Computed values

[a Pourbaix diagram (r2SCAN, with tabulated energies of ions and oxides)] Hf6CN5 in C2/m, pH: 1: Gibbs free energy relative to the stable Pourbaix phases at 0.3 V and pH 1 = 2.27 eV atom⁻¹, dissolved plus gaseous atom fraction on an O- and H-free basis (pH = 1, E = 0.3 V) = 50 %, volume ratio of oxygen-containing solid products to the parent phase at pH 1 and 0.3 V = 1.5
[the study of a defect (r2SCAN, against HSE06's band edges)] CuZn2AlSe4 in I-42m, interstitial Si: defect formation energy at mid-gap under the most favorable growth conditions = 4.21 eV, interstitial formation energy at mid-gap (elemental reference) = 4.03 eV